Simulation summary

Calculations on Mg2ZnNiF8 [P-1] with HSE06 yield a magnetic moment of 0.17 μB/atom.
With HSE06, we obtain for the MnFe₂PtNi₂ (110) surface [P4mm] (thickness t = 5.6 Å) (remark: not the ground state; doubtful: the cells may be in different spin or electronic states, so their differences needn't come from the stated change) a magnetic moment of 2.13 μB/atom.
With r2SCAN, we obtain for a (110)-oriented slab of HfCu₂In (approximately 9 Å thick, with Co on the outermost Cu sites) (remark: doubtful) a magnetic moment of 0.14 μB/atom.
Calculations on MnCo₂Sn₃ [Cmmm] with r2SCAN yield a magnetic moment of 0.75 μB/atom.
Calculations on the (100) surface of Fe7Ni3 [C2/m] (18.8 Å film) with PBEsol yield a magnetic moment of 1.86 μB/atom.
Calculations on a sheet of FeGeOSe [Pca21] (1 layer) with HSEsol (remark: not the ground state) yield a magnetic moment of 1.00 μB/atom.
Calculations on the Fe₄Ni₅ (010) surface [Immm] (thickness t = 8.8 Å) with PBEsol (remark: doubtful: a label or description may not fit the structure that was computed) yield a magnetic moment of 1.62 μB/atom.
With vdW-DF2, we obtain for the Ba₂CaRuO₆ (110) surface [Fm3̄m] (thickness t = 11.7 Å) (remark: not the ground state) a magnetic moment of 0.20 μB/atom.
With r2SCAN, we obtain for IrNiO₄ [I4₁md] a magnetic moment of 0.17 μB/atom.
Calculations on a two-dimensional (2D) nanosheet of TiMnSe₄ [C2/m] (number of layers: 2) with r2SCAN+rVV10 yield a magnetic moment of 0.51 μB/atom.
Calculations on CrPd₄ [I4/m] with HSEsol (remark: not the ground state) yield a magnetic moment of 0.73 μB/atom.
Calculations on MnRuSe2 [P-4m2] with LDA yield a magnetic moment of 0.51 μB/atom.
Calculations on the FeCo₄Ni₄ (001) surface [I4/mmm] (thickness t = 5.2 Å) with r2SCAN+rVV10 yield a magnetic moment of 1.53 μB/atom.
Calculations on a two-dimensional (2D) nanosheet of CaMnCl₄ [P2/m] (layer count 1) with optB86b-vdW+U yield a magnetic moment of 0.83 μB/atom.
With mBEEF, we obtain for Nb₈Mn₃Fe₅ [Pm3̄m] a magnetic moment of 0.37 μB/atom.
With r2SCAN+rVV10, we obtain for the V₂Ti₂O₇ (010) surface [P1̄] (thickness t = 10.0 Å) a magnetic moment of 0.36 μB/atom.
With PBEsol, we obtain for Co₂VSiGe [Cmcm] a magnetic moment of 0.08 μB/atom.
With HSE06, we obtain for the (11-20) surface of VO [R-3m] (6.6 Å film) a magnetic moment of 1.50 μB/atom.
Calculations on BaSrRu₂Te₂O₁₂ [C2] with r2SCAN yield a magnetic moment of 0.22 μB/atom.
With PBEsol, we obtain for zircon gadolinium vanadate a magnetic moment of 1.17 μB/atom.
Calculations on the K₂Ni₃S₄ (010) surface [Fddd] (thickness t = 5.0 Å) with PBEsol yield a magnetic moment of 0.22 μB/atom.
Calculations on the (110) facet of Cs₂OsCl₆ (caesium hexachloroosmate(IV)) [Fm3̄m] (thickness t = 10.8 Å) with r2SCAN yield a magnetic moment of 0.22 μB/atom.
Calculations on the (101) surface of FeBi2 [I4/mcm] (6.5 Å film) with HSE06 yield a magnetic moment of 0.98 μB/atom.
With SOGGA, we obtain for the Pu₂Pd₂In (101) surface [P4/mbm] (thickness t = 6.9 Å) (remark: not the ground state) a magnetic moment of 2.25 μB/atom.
With PBEsol, we obtain for the MgSc₂MnO₆ (112̄0) surface [R3̄] (thickness t = 10.5 Å) a magnetic moment of 0.30 μB/atom.
Calculations on PrMnSi [P4/nmm] with PBEsol yield a magnetic moment of 1.29 μB/atom.
Calculations on MnNiP [P4/nmm] with LDA yield a magnetic moment of 1.02 μB/atom.
Calculations on CoPt [P1̄] with WC yield a magnetic moment of 1.11 μB/atom. Experiment gives CoPt (P4/mmm) a saturation moment per atom of 1.2 μB (magnetization).
With HSE06, we obtain for Cs2CuMnI2Cl4 [Fmmm] a magnetic moment of 0.40 μB/atom.
Calculations on FeNi₅As [P4/mmm] with PBEsol yield a magnetic moment of 0.68 μB/atom.
Calculations on Fe₃Al₂Si [P6₃/mmc] with PBEsol yield a magnetic moment of 0.70 μB/atom.
Calculations on CrMn₂Ga [P4/mmm] with r2SCAN (remark: doubtful) yield a magnetic moment of 1.04 μB/atom.